(11-20)-oriented CdZnTe<sub>2</sub> surface (space group R3m, #160), d<sub>slab</sub> = 4.5 Å by PBE0@PBE -> IP 6.3 eV
alpha-GeSe (space group Pnma) by HSE -> calculated minimum direct band gap 1.382 eV [observed: smallest direct gap 1.21 eV (orthorhombic layered, 300 K, photoreflectance)]
PbGe<sub>11</sub> (space group P3m1, #156), Al<sub>Pb</sub>, 1/4 substitution by GGA-PBEsol -> cell parameter a 4.038 Å, c-axis length 20.20 Å, average distance from the dopant site to its 4 nearest neighbors 2.446 Å, volume change per atom -1.524 %
SrMgSe2 (space group R-3m), neutral Mg vacancy, under -1.5% of biaxial strain in the (0001) plane ({111} on the underlying cubic axes), 28-atom cell, from the pure elements by GGA-PBEsol -> formation energy 5.0 eV
(110)-oriented zinc blende cadmium sulfide surface (space group F-43m, #216), d<sub>slab</sub> = 12.4 Å by PBE+D3 -> IP 5.9 eV [observed: CdS (phase not stated): ionisation energy 6.7 eV (single crystal, (110) face, 1x1 surface)]
Sn<sub>2</sub>SiGe<sub>3</sub> (space group P3m1, #156) by r²SCAN -> cell volume per atom 26 Å^3/atom
(100)-oriented Hf<sub>2</sub>Mo<sub>2</sub>CN surface (space group Cmmm, #65), d<sub>slab</sub> = 7.0 Å by PET-OMat-S (machine-learned potential) -> surface energy 1.8 J/m2
(0001)-oriented ilmenite nickel titanate surface (space group R-3, #148), d<sub>slab</sub> = 18.4 Å by GGA-PBE -> surface energy 1.4 J/m2
(110)-oriented NiAg<sub>2</sub>Al<sub>3</sub> surface (space group P4/mmm, #123), d<sub>slab</sub> = 4.2 Å by GGA-PBE -> mean nearest-neighbour (NN) spacing 2.587 Å, geometric slab thickness excluding atomic radii 2.221 Å, shortest interatomic distance d<sub>min</sub> 2.441 Å
(010)-oriented Nb<sub>2</sub>AsP surface (space group Imm2, #44), d<sub>slab</sub> = 3.4 Å by RPBE -> EA 4.7 eV
orthorhombic germanium monosulfide (space group Pnma, #62), 2D sheet, number of layers: 3 by TPSS -> IP 4.9 eV [observed: GeS (orthorhombic layered, Pnma): ionisation energy 5.74 eV (XPS)]
InFe<sub>3</sub>O<sub>6</sub> (space group R3, #146) by GGA-PBE -> largest single-site spin moment (m<sub>max</sub>) 3.716 μB
Ge<sub>2</sub>SSe, 2D sheet by r²SCAN -> EA 3.2 eV
(11-20)-oriented TiNbN<sub>2</sub> surface (space group P-6m2, #187), d<sub>slab</sub> = 8.9 Å by rev-vdW-DF2 -> electronic density of states near the Fermi level (within about 0.2 eV) 0.672 states/eV per atom
Ru3Ga (space group P63/mmc), (0001) surface, 8.7 Å film by BLYP -> electronic density of states near the Fermi level (within about 0.2 eV) 1.412 states/eV per atom, near-E<sub>F</sub> spin polarization 2.58 %, largest single-site spin moment (m<sub>max</sub>) 0.213 μB
SiSn (space group P1, #1), P<sub>Si</sub> (site 4 of 4), 1/16 substitution by GGA-PBE (remark: doubtful) -> electronic density of states near the Fermi level (within about 0.4 eV) 0.152 states/eV per atom
Hf<sub>2</sub>TiZr<sub>3</sub>N<sub>4</sub> (space group Cm, #8) by GGA-PBEsol -> electronic density of states near the Fermi level (within about 0.4 eV) 0.563 states/eV per atom, enthalpy of mixing ΔH<sub>mix</sub> from the Cm end members Hf<sub>3</sub>Zr<sub>3</sub>N<sub>4</sub> and Ti<sub>3</sub>Zr<sub>3</sub>N<sub>4</sub> -11.47 meV per atom
ZrGeO4 (space group I-4m2) by HSEsol -> calculated E<sub>gap</sub> 4.4 eV
ScIn3O6 (space group Cm) by GGA-PBEsol -> cell volume per atom 13 Å^3/atom
GeHf<sub>3</sub>O<sub>8</sub> (space group P-4m2, #115) by GGA-PBEsol -> ΔH<sub>f</sub> -2.9 eV per atom
(001)-oriented orthorhombic molybdenum digermanide surface, d<sub>slab</sub> = 8.5 Å by optB86b-vdW (remark: doubtful: it includes the strain energy of another functional's geometry) -> surface energy 2.5 J/m2
In<sub>2</sub>GaP<sub>2</sub>Sb (space group P3m1, #156) by r²SCAN (remark: doubtful: it includes the strain energy of another functional's geometry) -> ΔH<sub>f</sub> -0.3 eV per atom
(111)-oriented CuAl<sub>3</sub> surface (space group Pm-3m, #221), d<sub>slab</sub> = 6.7 Å by r²SCAN -> surface energy 0.8 J/m2
β-silicon nitride (space group P6<sub>3</sub>/m, #176), neutral V<sub>N</sub> (site 1 of 2), 28-atom supercell by r²SCAN -> mean outward displacement of first-shell atoms from the defect site -0.078 Å, max. displacement of host atoms 0.080 Å
Fe3Ge (space group Pm-3m), (111) surface, 8.4 Å film by GGA-PBE -> magnetic moment 1.7 Bohr magnetons per atom
LaYC<sub>2</sub>I<sub>2</sub> (space group Cm, #8), 2D sheet, 1-layer slab by PBE+D3(BJ) -> ΔH<sub>f</sub> -1.1 eV per atom
(11-20)-oriented WC-type niobium nitride surface, d<sub>slab</sub> = 14.8 Å by GGA-PBEsol (remark: doubtful: it includes the strain energy of another functional's geometry) -> surface energy 3.2 J/m2
Ir3Ge7-type molybdenum antimonide by GGA-PBE (remark: doubtful: the average over energy may be far from the value at the Fermi level itself, and can even change the other way) -> electronic density of states near the Fermi level (within about 0.4 eV) 0.708 states/eV per atom
titanium dioxide-II (space group Pbcn, #60), Ga<sub>Ti</sub>, Ga doping level: 6.25% by r²SCAN -> cell parameter a 4.538 Å, b 5.515 Å, c-axis length 4.907 Å, average distance from the dopant site to its 6 nearest neighbors 1.983 Å, volume change per atom 0.127 %
ZrSn<sub>3</sub>S<sub>8</sub> (space group P2/m, #10) by r2SCAN+D3(BJ) -> average layer spacing d<sub>avg</sub> 5.929 Å
orthorhombic tin monosulfide (space group Pnma, #62), 2D sheet, number of layers: 2 by r2SCAN+rVV10 -> calculated minimum direct band gap 1.731 eV [observed: bulk SnS (orthorhombic, Pnma): smallest direct gap 1.3 eV (bulk)]
Al12SbP3As8 (space group Cm) by r²SCAN (remark: doubtful: it includes the strain energy of another functional's geometry) -> ΔH<sub>f</sub> -0.6 eV per atom